Simulation summary

AuRu5 (#123) | PET-OMat-S (machine-learned potential) | mean atomic volume: 14.5 A^3/atom
Cu2CdSiS4 (Pmn21) | HSE06 | mean atomic volume: 19.5 A^3/atom; vs expt.: volume 19.24 Å³/atom (diffraction)
Zn7Ta (#225) | r²SCAN | mean atomic volume: 14.8 A^3/atom
AlIn2Sb3 (#69) | r²SCAN | mean atomic volume: 26.7 A^3/atom
Hf3Te2 (#139), uniaxial [100] strain of +0.75% | vdW-DF2 | mean atomic volume: 28.0 A^3/atom
CoAgAl (P3m1) | HSE06 (remark: doubtful) | mean atomic volume: 15.3 A^3/atom
V2CaO6 (#12), ε_biax = -1.2% in the (001) plane | PBEsol | mean atomic volume: 14.3 A^3/atom
AgCN (#160), ε_biax = -1% in the (11-20) plane | rev-vdW-DF2 | mean atomic volume: 18.3 A^3/atom
RhBiF6 (#148) | HSE06 | mean atomic volume: 16.2 A^3/atom
NbCu3Al8 (C222), at 12 GPa | PBEsol | mean atomic volume: 14.3 A^3/atom
Zn4PbS3Se2 (#44) | HSE06 | mean atomic volume: 23.8 A^3/atom
AgWSr2O6 (#12) | r²SCAN | mean atomic volume: 13.9 A^3/atom
Cu12AgNiGe2 (#44), ε_biax = -2.4% in the (001) plane | PBEsol | mean atomic volume: 11.8 A^3/atom
Pb2Cd2SnSe5 (P-1), P-1 order with 50% unlike pairs | PBEsol | mean atomic volume: 25.5 A^3/atom
PtSn4 (Ccce), +0.5% uniaxial strain along [100] | HSE06 | mean atomic volume: 23.7 A^3/atom; vs expt.: unstrained PtSn4 (Ccce): volume 23.39 Å³/atom (diffraction)
IrGa6TeSe (#190) | r²SCAN | mean atomic volume: 20.1 A^3/atom
Sn2AgSb (#166) | LDA | mean atomic volume: 25.0 A^3/atom
Ru2SrS6 (#162) | vdW-DF3-opt1 | mean atomic volume: 18.9 A^3/atom
Li2ThN2 (P-3m1) | HSE06 | mean atomic volume: 12.8 A^3/atom; vs expt.: Li2ThN2 (P-3): volume 13.11 Å³/atom (diffraction)
TaTi2C (#194), under an applied pressure of 5 GPa | PBEsol | mean atomic volume: 13.6 A^3/atom
GaNi2Fe (#123) | LDA | mean atomic volume: 10.9 A^3/atom
V2ScB6 (#191), P6/mmm-ordered, unlike-pair fraction 50% | OFR2 | mean atomic volume: 8.4 A^3/atom
ZrCdN2 (#141) | PET-OMAD-S (machine-learned potential) | mean atomic volume: 12.6 A^3/atom
Ga5PAs2Sb2 (I-4m2) | rSCAN | mean atomic volume: 24.6 A^3/atom
Au2Mo (#71) | r2SCAN+D3(BJ) | mean atomic volume: 16.3 A^3/atom
NiSrF6 (#148) | PBEsol | mean atomic volume: 13.5 A^3/atom; vs expt.: NiSrF6 (R-3m): volume 12.02 Å³/atom (diffraction)
Ni3Sb (I4/mmm) | PET-OMat-S (machine-learned potential) | mean atomic volume: 12.9 A^3/atom; vs expt.: Ni3Sb (Pmmn): volume 13.02 Å³/atom (diffraction)
W5Ge3 (#140), ε_biax = -3% in the (001) plane | r²SCAN | mean atomic volume: 14.8 A^3/atom
CdSr2GeN (#11), ε_biax = -1% in the (001) plane | r²SCAN | mean atomic volume: 24.7 A^3/atom
NbV2P (Cmcm), -1% biaxial strain in the (001) plane | PET-OMat-S (machine-learned potential) | mean atomic volume: 14.1 A^3/atom
HgCd2Mg3Se6 (#156), under an applied pressure of 8 GPa | BLYP | mean atomic volume: 25.9 A^3/atom
Pt3Fe3Mn2 (#160) | PBEsol (remark: doubtful: the run may have ended in a false, metastable or unconverged electronic or spin state) | mean atomic volume: 13.4 A^3/atom